Simulation summary

* NbNiGe in No. 139: DFT-PBEsol bulk modulus 204 GPa
* LuLi₄Ag in No. 191: PET-OMAD-S (machine-learned potential) bulk modulus 29 GPa
* Mg₃Ag₂Ga₉ in No. 71: DFT-PBEsol bulk modulus 67 GPa
* PdPtSi in No. 129: MACE-MPA-0 (machine-learned potential) bulk modulus 181 GPa
* Pb₂CdS₃ in No. 71: SevenNet-l3i5 (machine-learned potential) bulk modulus 60 GPa
* Rb₃SF in No. 221: DFT (r2SCAN) bulk modulus 24 GPa
* Mo in No. 229: hybrid DFT (HSE06) bulk modulus 289 GPa; vs observed: bulk modulus 262 GPa
* Ca₂ZnNAs in No. 11: DFT-PBEsol bulk modulus 66 GPa
* MnFe7 in I4/mmm: DFT (r2SCAN) (remark: doubtful) bulk modulus 158 GPa
* Ti5WZn2 in I4/mmm: PET-MAD-S 1.6 (machine-learned potential) bulk modulus 122 GPa
* MoGeSi in No. 129: DFT-PBEsol bulk modulus 188 GPa
* NaLiMnBr₂Cl₂ in No. 6: DFT (r2SCAN) bulk modulus 21 GPa
* Sr₂ZnPAs in No. 36: DFT (r2SCAN) bulk modulus 49 GPa
* AlSb in No. 194: MACE-MPA-0 (machine-learned potential) bulk modulus 51 GPa; vs observed: AlSb (F-43m): bulk modulus 58.2 GPa
* ordered Sn₂.₅Si₀.₅N₄ in No. 166: DFT-PBEsol bulk modulus 189 GPa
* W₂Mo₈AlNi in No. 2: SevenNet-l3i5 (machine-learned potential) bulk modulus 232 GPa
* CuClI in No. 2: DFT-PBEsol bulk modulus 18 GPa
* CsHO in No. 36: PET-MAD-S 1.6 (machine-learned potential) bulk modulus 21 GPa
* Mg₁₂RhIn₃ in No. 123: PET-OMAD-S (machine-learned potential) bulk modulus 43 GPa
* WMoCr in No. 156: DFT-PBEsol bulk modulus 291 GPa
* ordered HfSi₀.₂₅Ge₀.₇₅ in No. 221: PET-OMAD-S (machine-learned potential) bulk modulus 123 GPa
* ZrTiFe₂H₂ in No. 12: PET-OMat-S (machine-learned potential) bulk modulus 150 GPa
* Cd₂Hg₂SeTe₃ in No. 115: DFT (LDA) bulk modulus 48 GPa
* Al₂TeSSe in No. 9: PET-MAD-S 1.6 (machine-learned potential) bulk modulus 26 GPa
* CuAsO₂ in No. 5: DFT (r2SCAN) bulk modulus 46 GPa
* Ca₂WO₅ in No. 5: DFT-PBEsol bulk modulus 87 GPa
* Sc₂CoSiGe in No. 12: PET-OMat-S (machine-learned potential) bulk modulus 113 GPa
* Hf2ZrAuN in P4/mmm: hybrid DFT (HSE06) bulk modulus 181 GPa
* CsGeSbBr₆ in No. 149: DFT-PBEsol bulk modulus 12 GPa
* WCoPt₂ in No. 139: DFT-PBEsol bulk modulus 306 GPa
* RbSbTe₂ in No. 160: DFT-PBEsol bulk modulus 28 GPa
* Sr₈ZnAg in No. 65: hybrid DFT (HSE06) bulk modulus 15 GPa